Simulation summary

Crystal & Symmetry & System & measured & Theory & Remark & Result \\
\hline
PbSb2O6-type CaSb$_{2}$O$_{6}$ (11$\bar{2}$0) surface & - & 10.6 Å thin film & - & PBE & - & ionization energy 7.16 eV \\
orthorhombic Pd$_{2}$Ni$_{3}$ (001) surface & No. 71 & 20.3 Å thin film & - & PBEsol & doubtful: it includes the strain energy of another functional's geometry & surface energy 2.11 J/m2 \\
In2Al2PAs3 & R3m & neutral As vacancy (next to 1 Al and 3 In), 32-atom cell, from the pure elements & - & LDA & doubtful & defect formation energy 2.40 eV \\
hexagonal MnB$_{2}$ & No. 191 & chromium substitutional on manganese (Cr$_\text{Mn}$), substitution level 1/8 & - & LDA & - & density of states within about 0.4 eV of the Fermi level 0.381 states/eV per atom; spin polarisation near the Fermi level -15.41 %; net spin moment of the cell 0.429 μB; largest spin moment on one atom 2.002 μB \\
orthorhombic TaWMoP$_{3}$ & No. 38 & - & - & PBEsol & - & lattice constant a 3.214 Å; lattice constant b 3.235 Å; lattice constant c 16.85 Å \\
hcp Hf & P63/mmc & neutral H interstitial, 36-atom cell, from the pure elements & - & PBE & doubtful: it includes the strain energy of another functional's geometry & defect formation energy -0.25 eV \\
tetragonal MnSn$_{2}$ (101) surface & No. 140 & 8.2 Å thin film & - & CHGNet 0.3.0 (machine-learned potential) & - & surface energy 0.42 J/m2 \\
trigonal TiMo$_{3}$N$_{4}$ & No. 164 & boron substitutional on nitrogen (B$_\text{N}$) (next to 3 Mo and 3 Ti), 6.25% B-doped, under +2% (0001) epitaxial strain & - & LDA & - & lattice constant a 2.867 Å; lattice constant c 11.02 Å; mean distance from the doped site to its 6 nearest neighbours 2.176 Å; change in volume per atom 0.396 % \\
LiZrNbCu & Pmm2 & - & - & PBE & - & density of states within about 0.2 eV of the Fermi level 0.821 states/eV per atom; shear modulus (Hill average) 34.86 GPa; Young's modulus (Hill average) 93.11 GPa \\
η-MgZn$_{2}$ (10$\bar{1}$0) surface & No. 194 & 4.5 Å thin film & - & SevenNet-0 (machine-learned potential) & - & surface energy 0.76 J/m2 \\
orthorhombic WP$_{2}$ (010) surface & No. 36 & 5.5 Å thin film & - & LDA & - & work function 5.21 eV \\
SnGeBi$_{2}$Sb$_{2}$Se$_{8}$ & - & free-standing 2D crystal & - & MACE-MPA-0 (machine-learned potential) & - & energy of formation -0.31 eV/atom \\
Li2VO2F & C2/m & - & - & PBEsol & - & energy of formation -2.51 eV/atom \\
tetragonal ScInN$_{2}$ & No. 123 & neutral nitrogen monovacancy (V$_\text{N}$) (next to 2 In and 4 Sc), supercell of 32 atoms & - & PBEsol & - & computed gap between filled and empty levels 0.000 eV \\
Hg2SeTe & Pmc21 & - & - & PBEsol & - & energy of formation -0.19 eV/atom \\
rhombohedral K$_{5}$CuSb$_{2}$ & No. 166 & - & - & PBE+D3(BJ) & - & volume 34.3 Å³/atom \\
rocksalt ScN & - & - & - & PBEsol & - & density of states within about 0.4 eV of the Fermi level 0.042 states/eV per atom \\
monoclinic Sn$_{2}$Sb$_{2}$Se$_{5}$ (010) surface & No. 8 & 11.8 Å thin film & - & WC & - & ionization energy 4.65 eV \\
trigonal Ga$_{3}$AsSb$_{2}$ (11$\bar{2}$0) surface & No. 156 & 6.4 Å thin film & - & PBE & - & electron affinity 4.51 eV \\
trigonal WMo$_{3}$N$_{4}$ & No. 164 & neutral oxygen interstitial (O$_\text{i}$), supercell of 32 atoms & - & LDA & - & largest shift of a host atom 0.743 Å \\
Ti4Ge3Si5 & C2 & Sb substituting for Si (next to 3 Ge, 2 Si and 5 Ti), 20% Sb & - & AM05 & - & density of states within about 0.4 eV of the Fermi level 0.341 states/eV per atom \\
AgInSTe & R3m & (11-20) surface, 4.0 Å film & - & SevenNet-l3i5 (machine-learned potential) & - & surface energy 0.02 J/m2 \\
Mg3Cu2As2Te & P4/mmm & Br substituting for Te, 1 in 4 & - & PBE & doubtful: it includes the strain energy of another functional's geometry & substitution energy -0.57 eV \\
6H-ZnS (10$\bar{1}$0) surface & - & 7.6 Å thin film & ZnS (phase not stated): ionisation energy 7.5 eV (photothreshold) & PBE+D4 & - & ionization energy 5.06 eV \\
cubic Na$_{2}$Zn$_{3}$Te$_{4}$ & No. 215 & - & - & PBEsol & - & hole mass (harmonic mean over directions) 0.244 m_e; shear modulus (Hill average) 7.37 GPa; Young's modulus (Hill average) 20.59 GPa; elastic constant C11 46.65 GPa; elastic constant C12 26.39 GPa; elastic constant C44 5.95 GPa \\
rhombohedral Al$_{2}$O$_{3}$ (11$\bar{2}$0) surface & No. 160 & 9.0 Å thin film & Al2O3 (phase not stated): electron affinity 1.92 eV & AM05 & - & electron affinity 3.37 eV \\
ScSbSeTe2 & R3m & sheet, 2 layers & - & r²SCAN+D3(BJ) & doubtful & ionization energy 4.45 eV \\
hexagonal CaFCl & No. 194 & lanthanum substitutional on calcium (La$_\text{Ca}$), substitution level 1/8 & - & r2SCAN & doubtful & lattice constant c 8.253 Å; mean distance from the doped site to its 3 nearest neighbours 2.403 Å; change in volume per atom 2.271 % \\
Mg6SiSn2 & Immm & (001) surface, 7.0 Å film & - & PBEsol & - & surface energy 0.76 J/m2 \\
rhombohedral LiSbO$_{3}$ & No. 148 & - & LiSbO3 (Pnna): volume 10.78 Å³/atom (diffraction) & r²SCAN+D3(BJ) & - & volume 11.1 Å³/atom \\
hexagonal RhCo (10$\bar{1}$0) surface & No. 194 & 9.1 Å thin film & - & PET-OMat-S (machine-learned potential) & - & surface energy 1.99 J/m2 \\
orthorhombic Sb$_{2}$Se$_{3}$ & No. 62 & free-standing 2D crystal, N = 2 layers & - & PBE+D3 & - & cleavage energy 0.44 J/m2 \\